Crystal	Space group	System	Functional	Remark	Result	lab value
ordered Mg₀.₅Zn₀.₅O	R3m, no. 160	-	DFT (LDA)	-	volume 11.6 Å³/atom	-
Sr₂OTe	R-3m, no. 166	-	DFT-PBE	-	formation energy -1.98 eV/atom	-
diamond cubic Si	Fd-3m	-	B3PW91	-	calculated band gap 1.73 eV	band gap 1.12 eV (diamond cubic, 300 K, absorptance spectroscopy with Tauc analysis)
Ba₂TiSnO₆	P4/mmm, no. 123	-	revTPSS	doubtful	electron effective mass 0.66 m_e	-
YCo₄Al₈	I4/mmm, no. 139	-	PET-OMat-S (machine-learned potential)	-	formation energy -0.52 eV/atom	-
CoPSe₃	R-3, no. 148	at 4 GPa	r²SCAN+rVV10	-	lattice constant a 6.113 Å; lattice constant c 17.04 Å; density 5.903 g/cm³; mean distance to the nearest neighbour 2.311 Å; shortest distance from P to its first shell of neighbours 2.223 Å; longest distance from P to its first shell of neighbours 2.320 Å	-
CdZn4S4Te	R3m	-	MACE-MPA-0 (machine-learned potential)	-	formation energy -0.67 eV/atom	-
ordered Ga₀.₅Al₀.₅P₀.₂₅Sb₀.₇₅	Pm, no. 6	+1.5% biaxial strain in the (001) plane	PBE0	-	calculated band gap 1.05 eV	-
SnGeSb₂Te₅	Cm, no. 8	+2% biaxial strain in the (010) plane	DFT (LDA)	-	mean in-plane stress, positive in tension 1.501 GPa	-
ordered Sn₁.₅Ge₁.₅P₄	R3, no. 146	-	DFT-r2SCAN	-	formation energy 0.19 eV/atom	-
LaTi₃Si₄	Pm, no. 6	-2.4% biaxial strain in the (010) plane	DFT-r2SCAN	-	longest distance from Si to its first shell of neighbours 3.144 Å; strain normal to the (010) plane 1.767 %	-
zinc-blende Sn₀.₅Ge₀.₅	-	-1% uniaxial strain along [111]	GFN1-xTB (tight binding)	-	volume 28.2 Å³/atom	-